Calculated properties

SevenNet-0 (machine-learned potential) gives orthorhombic BaTiO3 (+1% [010] uniaxial strain) a mean atomic volume of 14 Å^3/atom. As measured, unstrained BaTiO3 (Amm2) has a volume of 12.87 Å³/atom (diffraction). GGA-PBE predicts that SnSi5C6 (P3m1, No. 156) (-2% [0001] uniaxial strain) has a mean atomic volume of 11 Å^3/atom. WC gives Li2PdIn (F-43m, No. 216) a mean atomic volume of 16 Å^3/atom. PET-MAD-S 1.6+D3(BJ) (machine-learned potential) predicts that Te (P3121, No. 152) has a mean atomic volume of 35 Å^3/atom. When it is measured, the volume is 33.99 Å³/atom (diffraction). r²SCAN gives Ge a mean atomic volume of 23 Å^3/atom. Experiment gives it a volume of 22.63 Å³/atom (diffraction). PET-OMAD-S (machine-learned potential) gives Ba2Ag2CTe (P-6m2, No. 187) a mean atomic volume of 26 Å^3/atom. GGA-PBEsol predicts that ordered InAs0.5Sb0.5 (P3m1, No. 156) has a mean atomic volume of 32 Å^3/atom. GGA-PBEsol gives ordered In0.6Ga0.4P (R3m, No. 160) ((0001) plane strained biaxially by -3%) a mean atomic volume of 22 Å^3/atom. GGA-PBEsol gives cadmoselite (CdSe) a mean atomic volume of 28 Å^3/atom. As measured, it has a volume of 28.05 Å³/atom (diffraction). GGA-PBE gives Pd8PI (P-4, No. 81) (+1% [110] uniaxial strain) a mean atomic volume of 17 Å^3/atom. MACE-MPA-0 (machine-learned potential) gives ordered Mg0.5Zn0.5O (R-3m, No. 166) a mean atomic volume of 10 Å^3/atom. GGA-PBEsol gives FeCo3PtNi3 (Pmm2, No. 25) (-2.4% [010] uniaxial strain) a mean atomic volume of 11 Å^3/atom.